Calculated properties

Within PBEsol+D3+SOC, Al2TeSe (space group R3m, rhombohedral) is found to have a theoretical smallest direct gap of 1.118 eV.
Within GW (G0W0 from PBE), SrTiO3 (space group Amm2, orthorhombic) is found to have a theoretical smallest direct gap of 4.114 eV. In the lab, SrTiO3 (cubic perovskite) shows a smallest direct gap of 3.75 eV (298 K, Gamma-Gamma).
Mg4H2O5 (space group P-3m1, trigonal) (+1% uniaxial strain along [1-100]) was studied in HSE06@PBE, where its theoretical smallest direct gap equals 6.090 eV.
Within HSE06@PBE, GaAlN2 (space group R3m, rhombohedral) (+2% biaxial strain in the (0001) plane) is found to have a theoretical smallest direct gap of 3.555 eV.
Within GW (G0W0 from PBE), InAlP2 (space group P-4m2, tetragonal) (+1% biaxial strain in the (001) plane) is found to have a theoretical smallest direct gap of 2.003 eV. Measurements on Al0.5In0.5P (alloy, F-43m) find a smallest direct gap of 2.61 eV (film, 6e+17 carriers per cm³, p-type cladding layer in laser structure, photoreflectance).
Within GLLB-SC, Ga3AlSb4 (space group Amm2, orthorhombic) is found to have a theoretical smallest direct gap of 0.711 eV.
In5AlSb6 (space group P-4m2, tetragonal) (at 6 GPa) was studied in LDA, where its theoretical smallest direct gap equals 0.352 eV.
Within r2SCANh, CuGaSSe (space group Cc, monoclinic) is found to have a theoretical smallest direct gap of 1.622 eV. Experimentally, CuGaSSe (I-42d) has a band gap of 2.08 eV (experimental value quoted from Samanta).
HfZrSnO6 (space group P3m1, trigonal) (at 15 GPa) was studied in GW (G0W0 from PBE), where its theoretical smallest direct gap equals 4.565 eV.
ferroelectric LiNbO3 (space group R3c) (-1.5% biaxial strain in the (10-10) plane, other dimensions held) was studied in LDA, where its theoretical smallest direct gap equals 3.418 eV. In the lab, unstrained LiNbO3 (R3c) shows a smallest direct gap of 4.3 eV (single crystal, 298 K, direct transition).
Within PBE0@PBE, an ultrathin sheet of CdBr2 is found to have a theoretical smallest direct gap of 5.089 eV.
Within HSE06@PBE, Mg2Cd2SeTe3 (space group Fmm2) (+2.4% biaxial strain in the (001) plane) is found to have a theoretical smallest direct gap of 2.056 eV.
Within HSE06@PBE, ZrSi3O8 (space group C2, monoclinic) is found to have a theoretical smallest direct gap of 6.970 eV.
FeB2 (space group Pnma) (+2% biaxial strain in the (010) plane) was studied in WC, where its theoretical smallest direct gap equals 0.498 eV.
BiTe (space group P-3m1) was studied in PBE+D3(BJ) (remark: doubtful: the gap is so narrow that the bands may be crossed or inverted), where its theoretical smallest direct gap equals 0.133 eV.
Bi6Te5Se (space group P3m1, trigonal) (-1% biaxial strain in the (0001) plane) was studied in HSE06@PBE (remark: doubtful: the step to a band edge, which was taken from another method's bands, may not hold here), where its theoretical smallest direct gap equals 0.152 eV.
MgZnO2 (space group R-3m, rhombohedral) was studied in GW (G0W0 from PBE), where its theoretical smallest direct gap equals 4.586 eV. Measurements on MgZnO2 (alloy, P63mc) find a band gap of 4.5 eV (film).
Within PBEsol+SOC, Ga6P5As (space group P-4m2, tetragonal) (+1% uniaxial strain along [100]) is found to have a theoretical smallest direct gap of 1.279 eV.
Within GGA-PBEsol, Be3CdO4 (space group Pm, monoclinic) (+3% biaxial strain in the (001) plane, other dimensions held) is found to have a theoretical smallest direct gap of 1.650 eV.
rhodochrosite (MnCO3) (space group R-3c) was studied in LDA+U, where its theoretical smallest direct gap equals 3.954 eV.
Hf3ZrO8 (space group P-42m, tetragonal) (+1% uniaxial strain along [001]) was studied in GGA-PBEsol, where its theoretical smallest direct gap equals 4.474 eV.
C5SiN8 (space group I-4, tetragonal) was studied in GGA-PBE, where its theoretical smallest direct gap equals 3.323 eV.
Within PBE+D3(BJ), In2Al3P2As3 (space group Cm, monoclinic) (+0.8% uniaxial strain along [001]) is found to have a theoretical smallest direct gap of 1.011 eV.
Sn2Ge2SSe2Te (space group Pm, monoclinic) was studied in HSE06@PBE, where its theoretical smallest direct gap equals 0.756 eV.
Ge4SSe2Te (space group Pm, monoclinic) (+1.5% uniaxial strain along [100]) was studied in PBE0@PBE, where its theoretical smallest direct gap equals 1.960 eV.
Mo4S3Te5 (space group Cm, monoclinic) (-1.5% uniaxial strain along [100]) was studied in r2SCAN+rVV10, where its theoretical smallest direct gap equals 0.319 eV.
Within GGA-PBE, InGa3O6 (space group R-3, rhombohedral) is found to have a theoretical smallest direct gap of 2.232 eV. In the lab, In0.5Ga1.5O3 (alloy, monoclinic beta-Ga2O3 type (dominant), C2/m) shows a band gap of 4.55 eV (film).
LiBiO3 (space group R3c, rhombohedral) was studied in PBE0@PBE, where its theoretical smallest direct gap equals 2.641 eV. In the lab, LiBiO3 (Pccn) shows a band gap of 1.63 eV.
In2Ga3Al3N8 (space group Pm, monoclinic) (-0.5% biaxial strain in the (001) plane) was studied in GGA-PBEsol, where its theoretical smallest direct gap equals 1.075 eV.
Within GGA-PBE, Ba2ZrTiO6 (space group P4/mmm, tetragonal) (+2.4% shear strain between [100] and [001]) is found to have a theoretical smallest direct gap of 1.990 eV.
Within HSE06@PBE, CdSnGe2O7 (space group C2, monoclinic) (-1% uniaxial strain along [100]) is found to have a theoretical smallest direct gap of 3.845 eV.
Within HSE06@PBE, Y2CdZrO6 (space group P21/c, monoclinic) (-1.5% uniaxial strain along [100]) is found to have a theoretical smallest direct gap of 3.550 eV.